First-principles data

* Ti₄AuAsN₂ in P6̄m2: MACE-MPA-0 (machine-learned potential) isotropic shear modulus μ (Hill approximation) 71.71 GPa, E_VRH 188.4 GPa, elastic constant C11 269.9 GPa, elastic constant C12 107.3 GPa, elastic constant C13 128.0 GPa, elastic constant C33 249.4 GPa
* TaNb₆Pd in Pm3̄: HSE06 V/N 17.7 Å3/atom
* Zr₂TiSb in P4/mmm: HSE06 calculated E_gap 0.00 eV
* Ag₂InAlSe₄ in I4̄: HSE06 calculated E_gap 1.60 eV
* HfAg₂ in P6/mmm, constrained to the HfCu₂ lattice: r²SCAN density of states within about 0.2 eV of the Fermi energy 0.463 states/eV per atom, avg. Fermi velocity v_F 5.414 10⁵ m/s, Drude ħω_p (rms average over x, y and z) 5.395 eV, Drude ħω_p (ab-plane component) 5.032 eV, intraband plasma frequency ω_p (E ∥ c) 6.057 eV, directionally averaged resistivity–mean free path product 10.90 10⁻¹⁶ Ω m²
* CsRbThBaS4 in P2/m: r2SCAN+SOC electron effective mass m* 0.66 m_0
* TiNiIrAl in F4̄3m, under 8 GPa pressure: r²SCAN (remark: without LO-TO splitting) highest optical phonon frequency at Γ 341 cm⁻¹
* zirconium disulfide in P2₁/m: r²SCAN (remark: without LO-TO splitting) highest optical phonon frequency at Γ 352 cm⁻¹; vs expt.: ZrS2 (P-3m1): highest zone-centre phonon = 335 cm⁻¹ (Raman at room temperature)
* ScVB₄ in Immm: r²SCAN E_f -0.85 eV/atom
* orthorhombic nickel germanide, uniaxial strain ∥ [001]: +1%: r2SCAN+rVV10 density of states within about 0.2 eV of the Fermi energy 0.307 states/eV per atom, E_strained − E_unstrained 0.524 meV per atom, uniaxial normal stress (compression negative) 1.189 GPa
* ordered Cd₀.₅Zn₀.₅S in P3m1: PBEsol on HSE06 bands with spin–orbit coupling isotropically averaged electron mobility μ_e at room temperature 374.7 cm² V⁻¹ s⁻¹, electron mobility in the ab plane at room temperature 359.4 cm² V⁻¹ s⁻¹, electron mobility μ_e in the c direction at room temperature 405.5 cm² V⁻¹ s⁻¹, electron mobility μ_n (avg. in strained plane, T = 300 K) 359.4 cm² V⁻¹ s⁻¹, electron mobility perpendicular to the strained plane at room temperature 405.5 cm² V⁻¹ s⁻¹, one-third of the trace of the hole mobility tensor at room temperature 25.47 cm² V⁻¹ s⁻¹
* Ta₂V₃Ge in R3̄m: mBEEF E_f -0.26 eV/atom
* ZrGa2Si in P4/mmm: MS-B86bl density of states within about 0.2 eV of the Fermi energy 0.504 states/eV per atom
* ZrPbPtS₆ in P3m1, constrained to the ZrSnPtS₆ lattice: r2SCAN+rVV10 average nearest-neighbor distance 2.531 Å, ⟨d⟩ from the Pb site to its 6 NNs 2.633 Å
* Mg₆Ir₂Au in P3̄m1: HSE06 (remark: without LO-TO splitting) highest optical phonon frequency at Γ 338 cm⁻¹
* LiS8 in P-1, at 6 GPa: rVV10 maximum distance from S to its first-shell neighbors 1.922 Å, relative change in volume ΔV/V_0 -14.44 %
* Zr2N2Te in P63/mmc: SevenNet-0 (machine-learned potential) V/N 16.9 Å3/atom
* Bi₅SbWO₁₂ in P1, biaxial ε_∥ = +4.5%, (010) plane: r²SCAN cell length a 7.054 Å, cell parameter along the b axis 6.687 Å, c-axis length 7.190 Å, volumetric mass density 8.150 g/cm3, average nearest-neighbor distance 2.024 Å, smallest first-neighbour distance of bismuth 2.100 Å
* Fr₄Au₄Se₃S in Imm2, under 3 GPa pressure: r²SCAN V/N 32.9 Å3/atom
* Y₆ZnGeN₈ in P4̄2m: PET-OMAD-S (machine-learned potential) isotropic shear modulus μ (Hill approximation) 23.12 GPa, E_VRH 65.09 GPa, elastic constant C11 145.4 GPa, elastic constant C12 104.2 GPa, elastic constant C13 104.4 GPa, elastic constant C33 138.8 GPa
* VCrPt₄ in Pmmm: MACE-MPA-0 (machine-learned potential) maximum zone-centre vibrational frequency of the computational cell 223.1 cm⁻¹
* La₂PtZn in Amm2: PBEsol lowest optical-branch frequency at the BZ center (negative for an imaginary mode) 59.56 cm⁻¹, EPC constant λ 0.775, electron mean free path at room temperature 2.324 nm
* MgYScNi₂ in I4̄m2: r²SCAN V/N 18.9 Å3/atom
* Y5InN6 in P2/m, +2.4% biaxial strain in the (010) plane: GW (G₀W₀@r2SCAN) calculated E_gap 1.23 eV